DFT results

Compound; Space group; Theory; Hubbard-I f-ion valence; Hubbard-I excitation energy for fⁿ → fⁿ⁺¹ + valence-band hole [eV]
Tm₂Ni₂Cd₃; Cmmm, orthorhombic; the Hubbard-I limit (on PBEsol, with multiplets scaled to measurement); 3; 2.0
PrOs₂; Fd3̄m, cubic; the Hubbard-I limit (on PBEsol, with multiplets scaled to measurement); 3; 3.4